We ran HSE06 on CsNaS (P4/nmm) and found that its calculated minimum direct band gap is 3.73 eV.
When NaLiFeO3 (Fdd2) is calculated with r2SCAN+U, the formation energy is -1.7 eV per atom.
When BaBeO2 (Cmce) is calculated with a calculation of Ce³⁺'s light (PBEsol ΔSCF and a learned potential's force constants), the linewidth of each of the two Ce(III) emission sub-bands at room temperature is 313 meV.
When Fe3CrO6 (C2/m) is calculated with HSE06, the electronic band gap at the HSE06 level is 2.82 eV.
We ran r2SCAN on nitrate of soda (P6_3/m) and found that its calculated energy gap is 3.4 eV.
When CoTl8O (R-3m) is calculated with r2SCAN, the ρ is 10.99 g/cm³, the signed distance to the hull of all other phases (positive above) is 76 meV per atom, the cohesive energy (E_coh) is 2.59 eV per atom and the Fermi-level density of states is 0.42 per eV per atom.
We ran r2SCAN on SrReN3 (R3m) (remark: the crystal is unstable) and found that its energy released on O2 uptake is 7.20 eV per molecule.
We ran PBE on LiBaTaSe4 (I-4) and found that its formation energy is -1.2 eV per atom.
When CoFeO2(OH)2 (P21/c) (element: Fe) is calculated with PBEsol+U+V, the average linear-response Hubbard U is 6.17 eV, the mean extended Hubbard parameter V for metal–ligand pairs (linear response) is 1.00 eV and the fraction of d character at the top of the valence band in PBEsol+U+V is 18 %.
We ran HSE06 under pressure (with r2SCAN's cells and pressures) on ordered RbMg0.5Hg0.5Br3 (P4/m) and found that its derivative of the minimum direct HSE06 bandgap with respect to ln V is -3.93 eV.
We ran r2SCAN on NaFeGaF6 (P4_2nm) (element: Na) and found that its energy relative to competing phases after complete removal of sodium is 45 meV per atom.
We ran r2SCAN on BaLu3ZrN5 (R3m) and found that its V/N is 14 Å3/atom.
We ran r2SCAN on Pa2OsSe (R-3m) and found that its calculated energy gap is 0.0 eV.
When Gd2FeOs3 (R-3m) is calculated with r2SCAN, the maximum on-site magnetic moment is 7.21 μB, the spontaneous magnetization is 1.27 T, the magnitude of the spin polarization at the Fermi level is 38 % and the ferromagnetic stabilization energy relative to the lowest competing magnetic order is -94 meV per magnetic atom.
When MnCr2Se4 (Fd-3m) is calculated with HSE06, the V/N is 22 Å3/atom.
When Cr3GaH (Pm-3m) is calculated with PBEsol, the V/N is 10 Å3/atom.
When BaRh4O8 (C2/m) is calculated with r2SCAN, the V/N is 12 Å3/atom.
When HgAs2O6 (P-31m) is calculated with r2SCANh, the calculated minimum direct band gap is 3.29 eV, the bandgap calculated with spin–orbit coupling (SOC) is 2.39 eV, the ρ is 7.25 g/cm³ and the signed distance to the hull of all other phases (positive above) is -54 meV per atom.
When CoTcCl6 (R-3) is calculated with r2SCAN+U, the maximum on-site magnetic moment is 2.64 μB, the spontaneous magnetization is 0.00 T and the ferromagnetic stabilization energy relative to the lowest competing magnetic order is -57.8 meV per magnetic atom.
We ran r2SCAN on Yb2Pt3 (R-3m) and found that its formation energy is -1.0 eV per atom.
We ran r2SCAN+rVV10 on CsCd2Sb2 (I4/mmm) and found that its net magnetic moment μ is 0.0 μB per atom.
When BaZnGe2Se6 (P1) is calculated with r2SCAN+rVV10, the net magnetic moment μ is 0.0 μB per atom.
When Na3Nb3O6(BO3)2 (Cc) (gap: G0W0, wavelength: 589, thickness: 500) is calculated with an independent-particle absorption spectrum (r2SCAN, shifted to G0W0's gap), the calculated optical absorption edge minus bandgap is 0.09 eV, the index of refraction at 589 nm is 1.97 and the Δn(589 nm) is 0.015.
When Sc8Rh7 (Pm-3m) is calculated with r2SCAN, the ρ is 6.81 g/cm³, the signed distance to the hull of all other phases (positive above) is 42 meV per atom, the cohesive energy (E_coh) is 5.65 eV per atom and the Fermi-level density of states is 0.60 per eV per atom.